First-principles data

| compound | symmetry | functional | compression modulus [GPa] | experimental value |
|---|---|---|---|---|
| chalcopyrite GaAgSe2 | - | r²SCAN | 58 | bulk modulus = 54.8 GPa (chalcopyrite) |
| ZnCo8Ti3Si4 | Pm-3m | r²SCAN | 218 | - |
| Ga3Fe2Mn4 | P-3m1 | r²SCAN | 98 | - |
| Fe3Ti2Si | P63/mmc | r²SCAN | 162 | - |
| Al2Cu2NbSc | I-42d | r²SCAN | 116 | - |
| Pd4TiSc3Sb4 | P-43m | r²SCAN | 107 | - |
| Mo2Ti3C3N2 | R-3m | r²SCAN | 317 | - |
| VMn2O6 | P42/mnm | r²SCAN+U | 239 | - |
| chalcopyrite GaAgS2 | - | r²SCAN | 68 | bulk modulus = 66.8 GPa |
| Be4O3CN2 | Amm2 | r²SCAN | 211 | - |
| Ga3NiCo2 | P-3m1 | r²SCAN | 177 | - |
| SnZn2As2Te | P3m1 | r²SCAN+rVV10 | 58 | - |
| BeSiB2N4 | Pc | r²SCAN | 308 | - |
| CsN3O6 | P1 | r²SCAN | 10 | - |
| TiFe3O6 | Cm | r²SCAN+U | 150 | - |
| Al2SiO5 | C2/m | r²SCAN | 206 | Al2SiO5 (sillimanite, Pnma): bulk modulus = 164 GPa (with K' = 5.0) |
| CaZrP2 | R-3m | r²SCAN | 86 | - |
| RuY3GdI5 | P1 | r²SCAN | 20 | - |
| Al3ZnPd3Co2 | I4mm | r²SCAN | 163 | - |
| Se4Br2 | C2 | r²SCAN+rVV10 | 13 | - |
| SnCd2SiP4 | I-4 | r²SCAN | 73 | - |
| NaTi(CN2)2 | R-3m | r²SCAN | 83 | - |
| CuCd3(O2)4 | P-1 | r²SCAN+U | 128 | - |
| NiCuS4 | P21/c | r²SCAN | 91 | - |
| LiGaSn7 | P-43m | r²SCAN+rVV10 | 46 | - |
| Zr2YSe | P4/nmm | r²SCAN | 77 | - |
| Ni3Hf | P63/mmc | r²SCAN | 200 | - |
| NbO2I | Pnma | r²SCAN+D4 | 40 | - |
| MnBaF4 | Cmc21 | r²SCAN+U | 58 | - |
| α-GaF3 | - | r²SCAN | 43 | bulk modulus = 28 GPa (powder, angle-dispersive X-ray diffraction up to 10 GPa) |
| Fe4MoTa | P63mc | r²SCAN | 197 | - |
| Fe12CsSi16O48 | C2 | r²SCAN+U+rVV10 | 56 | - |